Computed values

h-magnesium oxide (P63/mmc, No. 194), +0.75% biaxial strain parallel to (11-20) / DFT-PBEsol / energy difference ΔE with respect to the unstrained lattice 0.705 meV atom⁻¹ / avg. in-plane stress (+ = tension) 1.389 GPa
triclinic indium tin bismuth telluride In5SnBi3Te (P1, No. 1) / MACE-MPA-0+D3(BJ) (machine-learned potential) / VRH shear modulus G 10.38 GPa / E_Hill 28.50 GPa / largest normal-mode wavenumber at the simulation cell's Brillouin-zone center 180.1 cm^-1 / Hill-averaged Poisson ratio 0.373 / longitudinal sound velocity vl (polycrystalline) 2.804 km s⁻¹ / aggregate shear-wave velocity VS 1.262 km s⁻¹
monoclinic Au2HgS3SiTe (Cm, No. 8), +1.5% biaxial strain parallel to (001) / DFT-PBEsol / volume per atom 23.7 Å3/atom
rhombohedral lead cadmium tin selenide Pb2CdSnSe4 (R3m, No. 160), uniaxial strain ε = -0.8% along [0001] / DFT-HSE06 / avg. transverse strain εT 0.265 %
cubic lithium silver titanium selenide LiAg3TiSe4 (P-43m, No. 215) / DFT-r2SCAN / mean clamped-ion dielectric constant 5.970 / orientationally averaged refractive index in the long-wavelength limit 2.443 / birefringence Δn (ne − no) 0.000
InAl3N2As2 (P3m1) / rMS-RPBEl / volume per atom 17.8 Å3/atom
orthorhombic iridium nickel silicide IrNiSi2 (Pmc21, No. 26) / rev-vdW-DF2 / volume per atom 13.3 Å3/atom
Ge2P3N (P21) / optB88-vdW / E_f 0.13 eV per atom
monoclinic strontium peroxide (C2/c, No. 15), (001) biaxial strain, ε∥ = -2.25%, ε⊥ = 0 / PET-OMat-S (machine-learned potential) / energy difference ΔE with respect to the unstrained lattice 8.671 meV atom⁻¹ / avg. in-plane stress (+ = tension) -4.149 GPa
monoclinic cesium gold fluoride CsAuF5 (C2/m, No. 12) / HISS / density of states N(E) averaged over approximately EF ± 0.2 eV 0.048 states/eV per atom
rhombohedral mercury zinc selenide Hg3Zn4Se7 (R3, No. 146), keeping the Cd3Zn4Se7 lattice / GAM / computed E_gap 0.19 eV
tetragonal YAgAu2 intermetallic (I4/mmm, No. 139) / DFT (LDA) / density of states N(E) averaged over approximately EF ± 0.2 eV 0.495 states/eV per atom / avg. Fermi velocity vF 7.366 10⁵ m/s
Pb3Bi2S6 (R-3m) / DFT (LDA) / E_f -0.55 eV per atom
cubic YRhPdZn intermetallic (F-43m, No. 216) / OFR2 / volume per atom 16.7 Å3/atom
TiGe (Cmcm) / TM / density of states N(E) averaged over approximately EF ± 0.2 eV 0.443 states/eV per atom / avg. Fermi velocity vF 2.874 10⁵ m/s
orthorhombic BaLa2Zn2 intermetallic (Cmmm, No. 65) / DFT-PBEsol / softest optical mode frequency at q = 0 (negative if unstable) 40.24 cm^-1
monoclinic bismuth bromide (C2/m, No. 12) / r²SCAN+rVV10 / volume per atom 35.3 Å3/atom [experiment: volume = 36.37 Å³/atom (diffraction)]
L12 Ir3V / DFT-r2SCAN / density of states N(E) averaged over approximately EF ± 0.2 eV 0.482 states/eV per atom / avg. Fermi velocity vF 5.188 10⁵ m/s / VRH shear modulus G 230.5 GPa / E_Hill 567.1 GPa / elastic modulus C11 577.5 GPa / elastic modulus C12 236.5 GPa
tetragonal AlAs2B (P-4m2, No. 115), +1% biaxial strain parallel to (001) / DFT-HSE06 / computed minimum vertical band gap 1.459 eV
cubic potassium silver aluminum fluoride KAg2AlF6 (Fm-3m, No. 225) / DFT-r2SCAN / volume per atom 14.6 Å3/atom
cubic Co3NiRu4 intermetallic (Im-3m, No. 229), keeping the Co3NiMn4 lattice / DFT-PBEsol / magnetic moment 0.54 μ_B/atom
Cd3InGa8 (P-4m2) / DFT-PBEsol (remark: doubtful: the cell and its end members may not have kept one structure) / formation energy referenced to the Fd-3m phases of InGa2 and CdGa2 -0.470 meV atom⁻¹
InGa2Al2N5 (I-4m2) / DFT-PBEsol / softest optical mode frequency at q = 0 (negative if unstable) 103.6 cm^-1 / mean clamped-ion dielectric constant 5.920 / mean κ_lat (T = 300 K) 67.43 W m⁻¹ K⁻¹ / lattice thermal conductivity κ⊥ (normal to c) at room temperature 84.16 W m⁻¹ K⁻¹ / mean κ_lat of the monoisotopic crystal at room temperature 71.22 W m⁻¹ K⁻¹ / orientationally averaged refractive index in the long-wavelength limit 2.433
orthorhombic Ru2AlNi intermetallic (Pmm2, No. 25) / DFT-PBEsol (remark: without LO-TO splitting) / highest optical phonon frequency at Γ 342 cm^-1
cubic manganese platinum bismuth antimonide Mn4Pt4BiSb3 (P-43m, No. 215) / PET-OMat-S (machine-learned potential) / softest optical mode frequency at q = 0 (negative if unstable) 72.19 cm^-1
trigonal CsIO6Ti (P312, No. 149), -2% biaxial strain parallel to (0001) / r²SCAN+D3(BJ) / computed minimum vertical band gap 2.811 eV
monoclinic CsLi2NaS4Sn2 (Cm, No. 8) / DFT-PBEsol / average distance from the Na site to its 14 nearest neighbors 3.490 Å
orthorhombic lanthanum gold antimonide La2Au3Sb (Pmm2, No. 25) / DFT-r2SCAN / density of states N(E) averaged over approximately EF ± 0.2 eV 0.456 states/eV per atom / free-carrier plasma energy averaged over all directions 3.014 eV / ⟨ρλ⟩ (orientational average) 26.38 10⁻¹⁶ Ω m²
tetragonal Ba2CuF2O2 (I4/mmm, No. 139) / DFT-PBEsol / volume per atom 15.6 Å3/atom
hexagonal yttrium zinc carbide Y2ZnC (P63/mmc, No. 194) / DFT-PBEsol / E_f -0.23 eV per atom
orthorhombic LaLuNiCu intermetallic (Amm2, No. 38) / DFT-r2SCAN / intrinsic resistivity at 300 K 47.3 μΩ-cm
orthorhombic Be3O2S (Cmc21, No. 36) / DFT-PBEsol / volume per atom 9.0 Å3/atom